Computed values

RaGa2H6 (R3m); r2SCAN+SOC (remark: doubtful); orientationally averaged effective hole mass (harmonic average) 1.312 m₀
ScAgAl (#38); PBEsol (remark: doubtful: it relaxed to a cell whose proportions differ from the given one's by over 8%); formation enthalpy -0.41 eV per atom
In5AlP4Sb2 (#156), under uniaxial strain of -1.5% in the [1-100] direction; GAM; V/N 28.7 Å³ per atom
cubic perovskite monostrontium ruthenate; SCAN; magnetic moment 0.40 μB per atom; vs lab value: SrRuO3 (Pnma): net moment = 0.324 μB/atom (roughly, extrapolated to 0 K, by SQUID magnetometry, on a single crystal)
Pb2Ti3O8 (C2/m), +1.5% biaxial strain in the (010) plane; PBEsol; calculated minimum vertical band gap 1.788 eV
In2Ga2As2PSb (#35); PET-OMat-S (machine-learned potential); formation enthalpy -0.21 eV per atom
half-Heusler ScRhTe; rev-vdW-DF2 (remark: without LO-TO splitting); maximum zone-center phonon frequency (no LO-TO splitting) 212 cm^-1
Rb2AgAuS2 (#187); HSE06; formation enthalpy -0.68 eV per atom
Ge2BiSbSe5 (#8), under uniaxial strain of +0.5% in the [100] direction; r²SCAN; calculated minimum vertical band gap 0.410 eV
RbLi2O3 (#44); vdW-DF2; orientationally averaged effective hole mass (harmonic average) 3.182 m₀
Ga4NP2Sb (#115); HSE06; calculated energy band gap 0.40 eV
AgAlGeSe3S (#1); PBEsol; aggregate shear-wave velocity VS 2.037 km s⁻¹; Debye temperature from elastic constants 235.4 K
Au3TaS4 (#215); HSE06; calculated energy band gap 1.39 eV
Na2InRhCl6 (#146), constrained to the Na2LiRhCl6 lattice; r²SCAN; max. atomic spin moment ms 1.659 Bohr magnetons
LiIO3 (P63); HSE06; calculated energy band gap 5.06 eV; vs lab value: band gap = 4.37 eV (room-temperature experimental gap)
YSc2In3N6 (#156); PBEsol; frequency of the lowest Γ-point optical mode (negative values denote imaginary frequencies) 65.76 cm^-1; mean clamped-ion dielectric constant 9.609; lattice thermal conductivity at 300 K, averaged over x, y and z 7.467 W/(m K); phonon thermal conductivity perpendicular to the c-axis at 300 K 8.480 W/(m K); mean phonon thermal conductivity κph at 300 K, excluding phonon-isotope scattering 7.472 W/(m K); long-wavelength refractive index n∞ averaged over polarisation directions 3.100
Ni2AuSi (#123); PBEsol (remark: without LO-TO splitting); maximum zone-center phonon frequency (no LO-TO splitting) 266 cm^-1
MnCoPtNi (#47), +1.5% equibiaxial strain in (001); r2SCAN+rVV10; density of states within about 0.2 eV of the Fermi energy 0.509 states/eV per atom; ⟨vF⟩ 5.175 10⁵ m/s; spin polarisation near the Fermi level -31.31 %; max. atomic spin moment ms 3.873 Bohr magnetons
GeSi2 (#156); r2SCAN+SOC; formation enthalpy 0.01 eV per atom
GeSi9 (I-4); GFN1-xTB (tight binding); frequency of the lowest Γ-point optical mode (negative values denote imaginary frequencies) 123.9 cm^-1
In4Al2P3Sb3 (#156), under uniaxial strain of +1.6% in the [11-20] direction; sX-LDA; calculated energy band gap 0.00 eV
Ag2HgCl3I (#1); PBEsol; G_Hill 3.78 GPa; isotropic Young's modulus in the Voigt–Reuss–Hill (VRH) scheme 10.43 GPa; isotropic Poisson ratio (VRH) 0.381; longitudinal sound speed in the polycrystalline material 1.945 km s⁻¹; aggregate shear-wave velocity VS 0.854 km s⁻¹
W3Ru (Pm-3n); LDA; formation enthalpy 0.08 eV per atom
Ge4Si3C (Pm), -2.4% biaxial strain in the (100) plane; PBEsol (remark: without LO-TO splitting); maximum zone-center phonon frequency (no LO-TO splitting) 592 cm^-1